HSE06 run on LaAlS2 in Pmn2_1 finished: calculated energy gap = 1.79 eV
r2SCAN run on ScHfTaO6 in P42nm, +3% uniaxial strain along [100] finished: calculated energy gap = 3.90 eV
MS1 run on HfSi5C4Ge2 in P3m1 finished: calculated energy gap = 0.00 eV
HSE06 run on antiperovskite Mg3NSb finished: calculated energy gap = 1.39 eV [experimental value: Mg3NSb (Pm-3m): smallest direct gap = 1.3 eV (film, 295 K, optical absorption onset)]
PBEsol run on Hf4N in Pm-3m, -2.25% uniaxial strain along [001] finished: calculated energy gap = 0.00 eV
HSE06 run on Ga5N4As in R3m finished: calculated energy gap = 0.00 eV
HSE06 run on Co4MnNi3B4 in Amm2 finished: calculated energy gap = 0.00 eV
PBEsol run on Pb2SnSe2Te in P-3m1, +3% biaxial strain in the (10-10) plane finished: calculated energy gap = 0.00 eV
LDA run on Ca2TeO in P4/mmm finished: calculated energy gap = 1.34 eV
GW (G0W0 from HSE06) run on Mg6SSe5 in C2/m finished: calculated energy gap = 3.38 eV
PBEsol0 run on ZnS in P6_3mc, +1% biaxial strain in the (0001) plane finished: calculated energy gap = 3.80 eV [experimental value: unstrained ZnS (cubic, F-43m): band gap = 3.68 eV (298 K)]
TASK run on RbLaSeTe in R3m, on the lattice of CsLaSeTe finished: calculated energy gap = 3.10 eV